In experiments on Bi2S3 (Pnma), the smallest direct gap is 1.7 eV (electrodeposited film). In experiments on Bi2S3 (bismuthinite, Pnma), the density is 6.78 g/cm³. In experiments on Bi2S3 (orthorhombic, Pnma), the band gap is 1.3 eV. With HSE06+D3, we obtain for Bi2S3 [R-3m] a computed least direct gap of 1.11 eV, a computed band gap with spin-orbit coupling of 0.40 eV, a density of 6.90 g/cm³ and an energy above competing phases of 49 meV/atom. Calculations on β-HfB₂O₅ with HSE06 yield a computed band gap of 6.27 eV. With r2SCAN+rVV10, we obtain for Tl₃TaSe₂S₂ [Fmm2, No. 42] a computed band gap of 2.22 eV. With r2SCAN+rVV10, against HSE06's band edges, we obtain for germanium on the selenium site in ordered CdSe₀.₂₅S₀.₇₅ [Pmn2₁, No. 31] a defect's donor level, below the conduction-band bottom of 1.14 eV, a defect's acceptor level, above the valence-band top of 1.47 eV and a defect's deepest level, from the nearer band edge of 0.90 eV.